Simulation summary

crystal & symmetry & system & functional & remark & top optical phonon [cm-1] & experiment \\
\hline
CaMgZn2Cd & I-4m2 & - & PBEsol & without LO-TO splitting & 231 & - \\
rhombohedral KNbO3 & R3m & +1.5% uniaxial strain along [1-100], other dimensions held & r²SCAN & without LO-TO splitting & 593 & unstrained KNbO3 (R3m): highest zone-centre phonon 600 cm⁻¹ (A1(TO) frequency) \\
LiRbS & P4/nmm & - & PET-OMAD-S (machine-learned potential) & without LO-TO splitting & 382 & - \\
Mo2Cu & I4/mmm & - & PET-MAD-S 1.6 (machine-learned potential) & without LO-TO splitting & 274 & - \\
ordered Ge0.75Si0.25 & P-4m2 & at 6 GPa & PBEsol & without LO-TO splitting & 425 & - \\
SnWTa2Se8 & P3m1 & - & r²SCAN+rVV10 & without LO-TO splitting & 285 & - \\
AlMoV4 & P4/mmm & at 6 GPa & MACE-MPA-0 (machine-learned potential) & without LO-TO splitting & 358 & - \\
Al4InP3Se3 & Pmm2 & on the lattice of Al4GaP3Se3 & PBEsol & without LO-TO splitting & 472 & - \\
wurtz-kesterite ZnCu2SiS4 & - & +1% uniaxial strain parallel to [100] & r²SCAN & without LO-TO splitting & 507 & - \\
ordered BeCd2Se0.5Te2.5 & P3m1 & - & PBEsol & without LO-TO splitting & 513 & - \\
TiAl4O8 & C2/m & - & rigid-ion Morse (force field) & without LO-TO splitting & 920 & - \\
ordered Cd0.5Hg0.25Zn0.25Se & Cm & (001) in-plane biaxial strain of +0.8% & PET-OMat-S (machine-learned potential) & without LO-TO splitting & 189 & - \\
Al8CuTiW2 & P312 & - & EAM (force field) & doubtful: it relaxed to a cell whose proportions differ from the given one's by over 8%; without LO-TO splitting & 288 & - \\
ordered Hf0.5Zr0.5WSi2 & Pm & - & PBEsol & without LO-TO splitting & 410 & - \\
Ag2SiS3 & Cmc21 & - & PET-OMat-S (machine-learned potential) & without LO-TO splitting & 545 & - \\
CuHfN2 & I41/amd & - & PET-OMat-S (machine-learned potential) & without LO-TO splitting & 616 & - \\
1T-TiTe2 & P-3m1 & +1% uniaxial strain along [1-100] & rVV10 & without LO-TO splitting & 249 & - \\
SrZnO2 & Pnma & at 4 GPa & r²SCAN & without LO-TO splitting & 668 & - \\
CuO & P42/mmc & -2.4% uniaxial deformation along [100], cell otherwise fixed & r²SCAN & without LO-TO splitting & 546 & unstrained CuO (monoclinic (tenorite), C2/c): highest zone-centre phonon 625 cm⁻¹ (powder, 300 K, Raman spectroscopy) \\
Cd8PdNi3 & Pm-3m & - & MACE-MPA-0 (machine-learned potential) & without LO-TO splitting & 156 & - \\
In4TaHf & P4/mmm & (001) in-plane biaxial strain of -1% & HSE06 & without LO-TO splitting & 168 & - \\
ScZn2NO2 & Cmc21 & - & MACE-MPA-0 (machine-learned potential) & without LO-TO splitting & 550 & - \\
ordered Cd0.2Zn0.8S0.6Te0.4 & R3m & - & Stillinger-Weber (force field) & without LO-TO splitting & 438 & - \\
In2PSb & Pmc21 & - & PBEsol & without LO-TO splitting & 309 & - \\